DFT results

When Ag₂HgSiSe₃Te (Cm) is calculated with HSE, the volume is 27.4 Å³ per atom.
When Zr₃TiN₄ (I4/mmm) is calculated with r²SCAN, the volume is 11.5 Å³ per atom.
We ran GGA-PBEsol on Cd₄OSe₂S (Pc) and found that its volume is 23.9 Å³ per atom.
We ran PET-OMat-S (machine-learned potential) on Sr₂Ag₃GaSn₄ (P4̄m2) and found that its volume is 26.2 Å³ per atom.
When Nb₂Co₂GaSb (I4̄2d) is calculated with r²SCAN, the volume is 16.3 Å³ per atom.
We ran LDA on ZnCN2 (R-3m) and found that its volume is 10.1 Å³ per atom. Experimentally, ZnCN2 (I-42d) has a volume of 13.16 Å³/atom (293 K, diffraction).
We ran GGA-PBEsol on YbBr₂ (ytterbium(II) bromide) (Pbcn) and found that its volume is 31.4 Å³ per atom. Experiment gives YbBr2 (Pnnm) a volume of 33.46 Å³/atom (diffraction).
When PdPtNi2SiGe (P21/m) is calculated with GGA-PBEsol, the volume is 12.9 Å³ per atom.